Calculated properties

GaAl2N3 in P63mc was studied in r2SCAN0, where its computed E_g^dir equals 5.802 eV. Experiment gives GaAl2N3 (alloy, P63mc) a band gap of 4.87 eV (film, optical transmittance and reflectance).
Ge5Si in I-4m2 ((001) plane strained biaxially by +1.6%) was studied in hybrid DFT (HSE06), where its computed E_g^dir equals 0.840 eV, its E_strained − E_unstrained equals 3.917 meV per atom and its average in-plane normal stress (+ tensile, − compressive) equals 2.015 GPa.
B-Ta2O5 in C2/c ((001) plane strained biaxially by -1.5%, remaining dimensions unchanged) was studied in AM05, where its computed E_g^dir equals 3.491 eV. As measured, unstrained Ta2O5 (Amm2) has a band gap of 4.0 eV (powder, diffuse reflectance).
rocksalt AlN ((001) plane strained biaxially by +1.2%) was studied in SCAN+rVV10, where its computed E_g^dir equals 6.340 eV. As measured, AlN (F-43m) has a smallest direct gap of 5.93 eV (film, spectroscopic ellipsometry).
BaPbLu4O8 in Amm2 was studied in hybrid DFT (HSE06), where its computed E_g^dir equals 4.221 eV.
NaCaSb in F-43m (same cell size and shape as NaCaAs) was studied in r2SCAN50, where its computed E_g^dir equals 4.538 eV.
Within GFN1-xTB (tight binding), wurtzite BP ((0001) plane strained biaxially by -3%, remaining dimensions unchanged) is found to have a computed E_g^dir of 2.388 eV. Experimentally, BP (F-43m) has a smallest direct gap of 4.25 eV (film, photo- and electroreflectance).
Within rSCAN, Ba2AgP in R-3m (same cell size and shape as Ba2AgAs) is found to have a computed E_g^dir of 1.023 eV.